{"formula": "Ca7Co4N12Na5", "sg": "Pm, No. 6", "xc": "r²SCAN", "K0 [GPa]": 74}
{"formula": "CdSn4Te5", "sg": "Immm, No. 71", "xc": "r²SCAN+rVV10", "formation energy from the elements [eV atom⁻¹]": -0.30}
{"formula": "Sc2Se3", "sg": "Fddd, No. 70", "case": "(103) slab", "xc": "r²SCAN", "surface formation energy [J/m²]": 0.48}
{"formula": "Bi2Te3", "sg": "P-31c, No. 163", "xc": "optB86b-vdW", "net spin moment [Bohr magnetons per atom]": 0.00}
{"formula": "AlB3SbTi3", "sg": "P-6m2, No. 187", "xc": "r²SCAN", "atomic volume [Å^3/atom]": 13.8}
{"formula": "Tb3Au3Sb4", "sg": "I-43d", "xc": "HSE06", "remark": "4f levels left out", "calculated band gap [eV]": 0.95}
{"formula": "Mg2Pd5Hg5Te2", "sg": "Cmcm", "xc": "r²SCAN", "atomic volume [Å^3/atom]": 20.1}
{"formula": "S17W9", "sg": "C2/m, No. 12", "xc": "r²SCAN+rVV10", "atomic volume [Å^3/atom]": 18.5}
{"formula": "Fe2O3", "sg": "Cmc21", "xc": "r²SCAN+U", "atomic volume [Å^3/atom]": 15.9, "lab value": "Fe2O3 (R-3c): volume = 10.09 Å³/atom (diffraction)"}
{"formula": "Ag2F2SSeSr2", "sg": "Pmma, No. 51", "xc": "DD-RSH-CAM with spin-orbit coupling", "calculated band gap [eV]": 2.93}
{"formula": "Hf8Si8PSe3S4", "sg": "P4mm", "xc": "r²SCAN", "D_calc [g/cm^3]": 8.24, "formation energy with respect to competing phases [meV atom⁻¹]": 16, "atomisation energy per atom [eV atom⁻¹]": 5.77, "N(EF) [per eV per atom]": 0.18}
{"formula": "Cu(HSO4)2", "sg": "P21/c", "xc": "r²SCAN+U+rVV10", "G-modulus [GPa]": 19, "tensile modulus [GPa]": 47}
{"formula": "CaIrGe3", "sg": "Pm-3n", "case": "(211) surface", "xc": "r²SCAN", "WF [eV]": 3.97}
{"formula": "GaRu3", "sg": "Pmma, No. 51", "xc": "LDA", "D_calc [g/cm^3]": 11.81, "formation energy with respect to competing phases [meV atom⁻¹]": 94, "N(EF) [per eV per atom]": 0.78}
{"formula": "Ga3AlO6", "sg": "Cm", "xc": "HSE06", "formation energy from the elements [eV atom⁻¹]": -2.25}
{"formula": "SrNb2Se4", "sg": "Pmmn", "xc": "r²SCAN", "net spin moment [Bohr magnetons per atom]": 0.00}
{"formula": "N2O3Ti3", "sg": "C2/m, No. 12", "xc": "HSE06", "formation energy from the elements [eV atom⁻¹]": -2.45}
{"formula": "AlFe7Rh2", "sg": "P4/mmm, No. 123", "xc": "r²SCAN", "G-modulus [GPa]": 92, "tensile modulus [GPa]": 239}
{"formula": "natisite-type Li2O5SiTi", "xc": "HSE06", "calculated band gap [eV]": 5.25}
{"formula": "Sc2Hf2N", "sg": "P4/mmm", "xc": "r²SCAN", "D_calc [g/cm^3]": 8.27, "formation energy with respect to competing phases [meV atom⁻¹]": 186, "atomisation energy per atom [eV atom⁻¹]": 5.81, "N(EF) [per eV per atom]": 1.16}
{"formula": "Bi6Cl7NbO8", "sg": "P21/m, No. 11", "xc": "G0W0@r²SCAN", "calculated Eg^G₀W₀ [eV]": 3.31}
{"formula": "Ga3Mn2", "sg": "P4/m, No. 83", "xc": "r²SCAN", "atomic volume [Å^3/atom]": 14.4}
{"formula": "GeSc2Tc3", "sg": "P63/mmc, No. 194", "xc": "r²SCAN", "K0 [GPa]": 177}
{"formula": "CuAu3Al2", "sg": "Pmc21", "xc": "r²SCAN", "formation energy from the elements [eV atom⁻¹]": -0.26}